In the lab, SrFeO2 (P4/mmm) shows an ordered moment of 3.6 μB (for Fe, 10 K, neutron powder diffraction). With r²SCAN+U, we obtain for infinite-layer SrFeO2 in P4/mmm a maximum magnetic moment on an individual atom of 3.38 μ_B, a net magnetization of 0.00 T and an energy of the lowest non-ferromagnetic order relative to the ferromagnetic state of -130 meV per magnetic atom.
With r2SCAN, we obtain for FeCoAs in F-43m a maximum magnetic moment on an individual atom of 3.05 μ_B, a net magnetization of 1.13 T, an abs((N_↑ − N_↓)/(N_↑ + N_↓)) at E_F of 100 % and an energy of the lowest non-ferromagnetic order relative to the ferromagnetic state of 125 meV per magnetic atom.
Calculations on PdIn11W12O48 in Cm with r²SCAN+U (remark: the magnetic order is undecided) yield a maximum magnetic moment on an individual atom of 0.46 μ_B, a net magnetization of 0.15 T and an energy of the lowest non-ferromagnetic order relative to the ferromagnetic state of 0.0 meV per magnetic atom.
In the lab, ScCrO3 (Pnma) shows an ordered moment of 2.7 μB (for Cr, at 1.5 K, by neutron diffraction, on a powder). With r²SCAN+U, we obtain for perovskite scandium chromite a maximum magnetic moment on an individual atom of 2.36 μ_B, a net magnetization of 0.00 T and an energy of the lowest non-ferromagnetic order relative to the ferromagnetic state of -14 meV per magnetic atom.
Calculations on TlCu3Ni3Ga(P2O7)4 in P1 with r²SCAN+U (remark: the magnetic order is undecided) yield a maximum magnetic moment on an individual atom of 1.74 μ_B, a net magnetization of 0.02 T and an energy of the lowest non-ferromagnetic order relative to the ferromagnetic state of -6 meV per magnetic atom.
With r2SCAN, we obtain for monoclinic OsRu2FeGeSi3 in P21 (remark: the magnetic order is undecided) a maximum magnetic moment on an individual atom of 2.05 μ_B, a net magnetization of 0.22 T, an abs((N_↑ − N_↓)/(N_↑ + N_↓)) at E_F of 26 % and an energy of the lowest non-ferromagnetic order relative to the ferromagnetic state of 2 meV per magnetic atom.
Calculations on hexagonal Ti11Hf9Si12 in P-62m with r2SCAN yield a maximum magnetic moment on an individual atom of 0.22 μ_B, a net magnetization of 0.00 T and an abs((N_↑ − N_↓)/(N_↑ + N_↓)) at E_F of 3 %.
With r2SCAN, we obtain for AgNb2Se4 in Cmcm (remark: the magnetic order is undecided) a maximum magnetic moment on an individual atom of 0.35 μ_B, a net magnetization of 0.00 T and an energy of the lowest non-ferromagnetic order relative to the ferromagnetic state of -22 meV per magnetic atom.
With r2SCAN, we obtain for orthorhombic CoBaN in Pnma a maximum magnetic moment on an individual atom of 1.46 μ_B, a net magnetization of 0.00 T and an abs((N_↑ − N_↓)/(N_↑ + N_↓)) at E_F of 0.00 %.
With r²SCAN+rVV10, we obtain for orthorhombic Ga4Ba10O in I222 a maximum magnetic moment on an individual atom of 0.28 μ_B, a net magnetization of 0.04 T, an abs((N_↑ − N_↓)/(N_↑ + N_↓)) at E_F of 84 % and an energy of the lowest non-ferromagnetic order relative to the ferromagnetic state of 7 meV per magnetic atom.
With r2SCAN, we obtain for orthorhombic Sn2CoLa in Cmcm a maximum magnetic moment on an individual atom of 1.30 μ_B, a net magnetization of 0.00 T, an abs((N_↑ − N_↓)/(N_↑ + N_↓)) at E_F of 0.00 % and an energy of the lowest non-ferromagnetic order relative to the ferromagnetic state of -103 meV per magnetic atom.
With r2SCAN, we obtain for orthorhombic Hg2Pt3Ni2 in Cmmm (remark: the magnetic order is undecided) a maximum magnetic moment on an individual atom of 1.03 μ_B, a net magnetization of 0.29 T, an abs((N_↑ − N_↓)/(N_↑ + N_↓)) at E_F of 60 % and an energy of the lowest non-ferromagnetic order relative to the ferromagnetic state of 0.0 meV per magnetic atom.